At the LDA level, ordered Cs0.5Rb0.5CaSb (space group #99) shows an atomic volume of 38.9 Å3/atom.
At the r²SCANh level, SiAsH (space group #160) (with the lattice vectors of SiPH) shows a calculated band gap of 2.37 eV.
At the r2SCAN level, TlGa4AlSb6 (space group #156) shows a theoretical density of 5.670 g/cm3, a mean nearest-neighbour (NN) spacing of 2.675 angstrom, a lattice parameter a of 4.402 angstrom, a length of lattice vector c of 21.65 angstrom and an average distance from the Tl site to its 4 nearest neighbors of 2.816 angstrom.
At the MACE-MPA-0 (machine-learned potential) level, Mg2V4CN (space group P-3m1) shows a formation enthalpy of -0.42 eV/atom.
At the r²SCAN+D3(BJ) level, Te2Se (space group #160) ((0001) plane strained biaxially by -3%) shows a lattice parameter a of 3.941 angstrom, a length of lattice vector c of 19.84 angstrom, a theoretical density of 6.237 g/cm3, a mean nearest-neighbour (NN) spacing of 2.872 angstrom, a minimum first-shell coordination distance d_min of Te of 2.818 angstrom and a longest Te bond length in the first coordination shell of 2.980 angstrom.
According to HSE06, TiTaMnNi (space group #216) ((001) plane strained biaxially by +1%) has a calculated band gap of 0.00 eV.
At the r²SCAN+SOC level, NbW2C (space group #63) shows an atomic volume of 13.4 Å3/atom.
According to SevenNet-l3i5+D3(BJ) (machine-learned potential), lithium fluorosulfonate (space group #12) (remark: without LO-TO splitting) has a maximum zone-center phonon frequency (no LO-TO splitting) of 1261 cm⁻¹.
According to PBEsol, Mg7In (space group #225) has an atomic volume of 22.5 Å3/atom.
According to PBEsol, GaB4As4Sb (space group #82) has a bulk modulus K of 114 GPa.
According to HSE06, Li2SrSiO4 (space group I-42m) has a lattice parameter a of 5.161 angstrom, a length of lattice vector c of 6.702 angstrom, a theoretical density of 3.601 g/cm3 and a mean nearest-neighbour (NN) spacing of 1.844 angstrom.
According to EAM (force field), WPd2Ag (space group P4/mmm) (+1.5% biaxial strain in the (001) plane, other dimensions held) has a lowest zone-center optical phonon frequency (negative if imaginary) of 64.56 cm⁻¹.
At the HSEsol level, Ti2Rh2AsP (space group P-4m2) shows a lowest zone-center optical phonon frequency (negative if imaginary) of 154.5 cm⁻¹.
According to PBEsol, ε1-copper germanide (space group #59) ((010) plane strained biaxially by +2%) (remark: doubtful) has a total energy per atom referenced to zero strain of 5.287 meV/atom.
At the r2SCAN level, Y2Ni2Te (space group #187) shows an electrical resistivity at 300 K of 88.3 μΩ cm.
According to LDA, K2ScRuO6 (space group #225) (with the lattice vectors of K2LaRuO6) has an electronic DOS in a window of about ±0.2 eV centered on the Fermi energy of 0.456 states/eV per atom.
According to r²SCAN+rVV10, Ag5In (space group #189) has an atomic volume of 17.6 Å3/atom.
According to vdW-DF-cx, boron nitride (space group #187) (remark: without LO-TO splitting) has a maximum zone-center phonon frequency (no LO-TO splitting) of 1386 cm⁻¹. In experiments on BN (hexagonal, AA' stacking, P63/mmc), the highest zone-centre phonon is 1367 cm⁻¹ (infrared spectroscopy).
At the MACE-MPA-0+D3(BJ) (machine-learned potential) level, Ba2AsPS6 (space group #146) (with the lattice vectors of Ca2AsPS6) (remark: without LO-TO splitting) shows a maximum zone-center phonon frequency (no LO-TO splitting) of 612 cm⁻¹.
According to HSE06, NbSTe (space group P3m1) (on the lattice of VSTe) has an electronic DOS in a window of about ±0.2 eV centered on the Fermi energy of 0.648 states/eV per atom.
At the PET-OMAD-S (machine-learned potential) level, In3PAsSb (space group #20) shows a bulk modulus K of 52 GPa.
According to WC, Sc2ZrS4 (space group #65) has an atomic volume of 19.1 Å3/atom.
According to LDA, ordered Sn0.125Si0.875 (space group #156) ((0001) plane strained biaxially by +1.2%) has a calculated band gap of 0.00 eV.
At the optPBE-vdW level, ceria (CeO2) (space group #225) ((111) plane strained biaxially by +1.5%) shows an atomic volume of 13.9 Å3/atom. When unstrained CeO2 (Fm-3m) is measured, the volume is 13.19 Å³/atom (295 K, diffraction).